Calculated properties

Q: What does DFT (r2SCAN) give for Fe2Co3Sn in P-3m1?
A: The total magnetic moment per atom is 1.8 μB per atom.

Q: What does DFT (PBEsol) give for RbCrS2 in R3m, rhombohedral?
A: The total magnetic moment per atom is 0.8 μB per atom.

Q: What does MS1 give for LiCo2Si in Fm-3m, cubic (in the LiRh2Si lattice)?
A: The total magnetic moment per atom is 0.0 μB per atom.

Task: estimate the rev-vdW-DF2 result for MoCuNi2 in I4/mmm, tetragonal (in the MoPtNi2 lattice).
Answer: total magnetic moment per atom 0.0 μB per atom

Q: What does DFT (LDA) give for Mn4Zn3GaSi4 in Amm2, orthorhombic?
A: The total magnetic moment per atom is 0.7 μB per atom.

Task: estimate the DFT (LDA) result for ScMnRhPt in F-43m, cubic.
Answer: total magnetic moment per atom 1.1 μB per atom

Task: estimate the hybrid DFT (HSE06) result for CoPt3 in R-3m.
Answer: total magnetic moment per atom 0.8 μB per atom
As measured, Co0.25Pt0.75 (Pm-3m) has a saturation moment per atom of 0.7 μB.

Task: estimate the HISS result for CrCu3Te2Se2 in Cmm2.
Answer: total magnetic moment per atom 0.1 μB per atom

Q: What does optB86b-vdW+U give for orthorhombic CuGeO3 in Pmma (+1% biaxial strain in the (001) plane, other dimensions held) (remark: not the ground state)?
A: The total magnetic moment per atom is 0.2 μB per atom.

Task: estimate the DFT (PBEsol) result for Sr2Cr3As2O2 in I-4m2 (-3% biaxial strain in the (001) plane).
Answer: total magnetic moment per atom 0.4 μB per atom

Task: estimate the PBEsol+SOC result for Sm2ZnIn in P4/mmm.
Answer: total magnetic moment per atom 3.0 μB per atom

Task: estimate the optPBE-vdW result for CrCuSi2Te6 in R3, rhombohedral.
Answer: total magnetic moment per atom 0.2 μB per atom

Q: What does hybrid DFT (HSE06) give for MnPbAl2 in I4/mmm, tetragonal?
A: The total magnetic moment per atom is 1.0 μB per atom.

Task: estimate the LDA+U result for FeWF6 in Fm-3m, cubic.
Answer: total magnetic moment per atom 0.2 μB per atom

Task: estimate the vdW-DF2 result for MnCr2Te4 in P-1, triclinic.
Answer: total magnetic moment per atom 0.0 μB per atom

Q: What does LDA+U give for AgCuAsO4 in I-4, tetragonal?
A: The total magnetic moment per atom is 0.1 μB per atom.

Q: What does LAK give for Mn2PtB2 in Cmmm, orthorhombic?
A: The total magnetic moment per atom is 1.4 μB per atom.

Task: estimate the DFT (LDA) result for MnFe2Co3 in P4/mmm (-2.4% biaxial strain in the (110) plane).
Answer: total magnetic moment per atom 2.3 μB per atom

Q: What does r²SCAN+rVV10 give for Ni2GeO4 in Fd-3m (-1% biaxial strain in the (001) plane)?
A: The total magnetic moment per atom is 0.6 μB per atom.

Q: What does DFT (r2SCAN) give for ThCr2Si2-type LaCo2P2?
A: The total magnetic moment per atom is 0.3 μB per atom.
Experiment gives it a saturation moment per atom of 0.16 μB.

Q: What does PBEsol+U give for Nd2AuZnSi2 in P-6m2, hexagonal (at a pressure of 4 GPa)?
A: The total magnetic moment per atom is 1.1 μB per atom.

Q: What does DFT (PBEsol) give for FeRu3Pt8 in C2/m (remark: not the ground state; doubtful)?
A: The total magnetic moment per atom is 0.3 μB per atom.

Q: What does DFT (r2SCAN) give for Co3PdC in Pm-3m, cubic?
A: The total magnetic moment per atom is 1.1 μB per atom.

Q: What does DFT (r2SCAN) give for Mn2GeSe4 in Cmmm, orthorhombic (in the Mn2SnSe4 lattice)?
A: The total magnetic moment per atom is 0.0 μB per atom.